Simulation summary

CSi4 [Imm2] by PET-MAD-S 1.6 (machine-learned potential) => volume 15.5 A^3/atom
tetragonal strontium nickel tungstate by vdW-DF-cx => net magnetic moment μ 0.20 μB/atom
TiFePd2 [I4/mmm] by r²SCAN (remark: doubtful) => density of states within about 0.2 eV of the Fermi energy 0.609 states/eV per atom, Fermi velocity averaged over the Fermi surface 4.118 10⁵ m/s, spin polarization around the Fermi energy -36.38 %, shear modulus (VRH average) 78.59 GPa, Young's modulus (Voigt–Reuss–Hill average) 205.1 GPa, elastic modulus C11 229.1 GPa
Sr3ZrTi2O9 [P-3m1], using the Ba3ZrTi2O9 cell parameters by AM05 => computed bandgap 2.05 eV
elemental iodine (I) [I4/mmm], at 2 GPa by GW (G₀W₀@PBEsol) => computed bandgap 0.00 eV [lab value: I (Cmce) at ambient pressure: band gap 1.3 eV]
MgPd5Cu2 [I4/mmm] by PBEsol => density of states within about 0.2 eV of the Fermi energy 0.924 states/eV per atom, shear modulus (VRH average) 52.07 GPa, Young's modulus (Voigt–Reuss–Hill average) 141.4 GPa, elastic modulus C11 211.2 GPa, elastic modulus C12 135.2 GPa, elastic modulus C13 153.1 GPa
Nb2NiPt [P2/m] by WC => computed bandgap 0.00 eV
Na2LiFeH6 [P-3m1], ↑↑↓ spin order by LDA (VWN) => largest local magnetic moment (spin contribution) 1.018 μ_B